First-principles data

Calculations on NaGa₃N₃H in R3m, No. 160 with HSE06 yield a computed minimum direct energy gap of 0.91 eV, a mass per unit volume of 4.87 g/cm3 and an energy above the convex hull of competing phases of 30 meV atom⁻¹.

Calculations on the barium iridium oxide Ba₇Ir₆O₁₉ in C2/m, No. 12 with HSE06 yield a computed minimum direct energy gap of 1.11 eV.

Calculations on monoclinic scandium oxide fluoride with HSE06 yield a computed minimum direct energy gap of 6.53 eV.

With r2SCANh, we obtain for the hafnium cadmium phosphide HfCdP₂ in P3m1, No. 156 a computed minimum direct energy gap of 1.04 eV, a mass per unit volume of 6.73 g/cm3 and an energy above the convex hull of competing phases of 129 meV atom⁻¹.

Calculations on Al₈C₅S₂ in R3̄m, No. 166 with HSE06+D3 yield a computed minimum direct energy gap of 2.86 eV, a mass per unit volume of 2.89 g/cm3 and an energy above the convex hull of competing phases of 16 meV atom⁻¹.

Calculations on α-magnesium dihydride with HSE06 yield a computed minimum direct energy gap of 5.79 eV.

With HSE06, we obtain for SiO₂ (silicon(IV) oxide) in R3̄c, No. 167 a computed minimum direct energy gap of 7.74 eV. Experimentally, SiO2 (P42/mnm) has an optical gap of 8.75 eV (single crystal, 290 K, optical absorption threshold).

With HSE06, we obtain for Sr₃Ca₂YAlSn₅O₁₈ in P3, No. 143 a computed minimum direct energy gap of 4.43 eV, a mass per unit volume of 5.43 g/cm3 and an energy above the convex hull of competing phases of 77 meV atom⁻¹.

Calculations on Zn₅Si₃P₆Te₂ in I4̄3m, No. 217 with r2SCANh yield a computed minimum direct energy gap of 1.65 eV, a computed SOC-corrected band gap of 1.51 eV, a mass per unit volume of 4.25 g/cm3 and an energy above the convex hull of competing phases of 75 meV atom⁻¹.

Calculations on pseudobrookite-type magnesium dititanate with r²SCAN yield a computed minimum direct energy gap of 3.30 eV. Experimentally, it has a band gap of 3.4 eV (pseudobrookite).

With HSE06, we obtain for SrHgB₂O₅ in P1̄, No. 2 a computed minimum direct energy gap of 4.03 eV and a computed SOC-corrected band gap of 4.02 eV.

With HSE06, we obtain for the barium cerium phosphide BaCeP₂ in R3̄m, No. 166 a computed minimum direct energy gap of 1.24 eV.

With HSE06, we obtain for the sodium lithium copper hydride NaLi₂CuH₄ in I4̄2m, No. 121 a computed minimum direct energy gap of 4.35 eV, a mass per unit volume of 2.16 g/cm3 and an energy above the convex hull of competing phases of 30 meV atom⁻¹.

Calculations on Li2O in Fm-3m with HSE06 yield a computed minimum direct energy gap of 7.10 eV.

With HSE06, we obtain for TaSbO4 in Cc a computed minimum direct energy gap of 3.81 eV, a computed SOC-corrected band gap of 3.68 eV, a mass per unit volume of 7.42 g/cm3 and an energy above the convex hull of competing phases of -21 meV atom⁻¹. In experiments on TaSbO4 (phase not stated), the band gap is 3.7 eV (powder). In experiments on TaSbO4 (stibiotantalite, Pna21), the density is 7.53 g/cm³. In experiments on TaSbO4 (Pna21), the band gap is 3.7 eV (powder, diffuse reflectance).

Calculations on the indium aluminum antimonide InAl₃Sb₄ in P4̄3m, No. 215 with HSE06 yield a computed minimum direct energy gap of 1.51 eV and a computed SOC-corrected band gap of 1.27 eV.

With HSE06, we obtain for La₂CdZnTi₂O₉ in P2₁/c, No. 14 a computed minimum direct energy gap of 4.42 eV, a computed SOC-corrected band gap of 4.35 eV, a mass per unit volume of 6.46 g/cm3 and an energy above the convex hull of competing phases of 48 meV atom⁻¹.

Calculations on the cobalt osmium arsenide CoOs₂As₆ in P1̄, No. 2 with HSE06 yield a computed minimum direct energy gap of 1.30 eV.

Calculations on the osmium beryllium silicide OsBeSi in I4mm, No. 107 with HSE06 yield a computed minimum direct energy gap of 2.37 eV.

With r2SCANh, we obtain for Ga₃GeSbSiSe₃ in P2₁, No. 4 a computed minimum direct energy gap of 1.91 eV, a computed SOC-corrected band gap of 1.77 eV, a mass per unit volume of 4.91 g/cm3 and an energy above the convex hull of competing phases of 75 meV atom⁻¹.

With HSE06, we obtain for Pb₇Bi₄Te₁₁Se₂ in P1̄, No. 2 a computed minimum direct energy gap of 1.14 eV.

Calculations on the bismuth beryllium oxide Bi₂BeO₄ in Fddd, No. 70 with B3LYP yield a computed minimum direct energy gap of 3.26 eV, a computed SOC-corrected band gap of 2.81 eV, a mass per unit volume of 8.26 g/cm3 and an energy above the convex hull of competing phases of 144 meV atom⁻¹.

Calculations on Pb₃GeTe₃S in R3m, No. 160 with HSE06 yield a computed minimum direct energy gap of 0.72 eV.

With HSE06, we obtain for gamma′-gallium monoselenide a computed minimum direct energy gap of 2.14 eV, a mass per unit volume of 4.42 g/cm3 and an energy above the convex hull of competing phases of -93 meV atom⁻¹. Measurements on GaSe (hexagonal (lamellar)) find a density of 5.01 g/cm³. Measurements on GaSe (phase not stated) find a smallest direct gap of 2.13 eV (single crystal, 10 K, direct, at zone centre, n=1 exciton energy plus binding energy, excitonic reflection spectrum).

Calculations on the silver beryllium aluminum oxide AgBe₃AlO₅ in R3m, No. 160 with HSE06 yield a computed minimum direct energy gap of 4.23 eV.

With HSE06, we obtain for Mn₂AlHfSiN₅ in P2₁, No. 4 a computed minimum direct energy gap of 3.51 eV and a computed SOC-corrected band gap of 3.12 eV.

With HSE06, we obtain for YCo4Sn3Sb9 in R3 a computed minimum direct energy gap of 0.54 eV.

Calculations on TaON (tantalum oxide nitride) in Pmn2₁, No. 31 with HSE06 yield a computed minimum direct energy gap of 2.44 eV. In the lab, TaON (C2/m) shows a smallest direct gap of 2.59 eV (powder, optical).

Calculations on the magnesium manganese oxide Mg₂Mn₃O₈ in R3̄m, No. 166 with HSE06 yield a computed minimum direct energy gap of 3.86 eV, a mass per unit volume of 4.34 g/cm3 and an energy above the convex hull of competing phases of -17 meV atom⁻¹.

Calculations on HgIn₂S₄ (mercury thioindate) in Fd3̄m, No. 227 with r2SCAN+rVV10 yield a computed minimum direct energy gap of 1.25 eV. Measurements on it find a smallest direct gap of 1.75 eV (optical reflection).

Calculations on zinc-blende germanium carbide in F4̄3m, No. 216 with HSEsol yield a computed minimum direct energy gap of 4.75 eV and a mass per unit volume of 6.03 g/cm3.

Calculations on Zn2Ga3N4 in Pbam with HSE06 yield a computed minimum direct energy gap of 1.56 eV.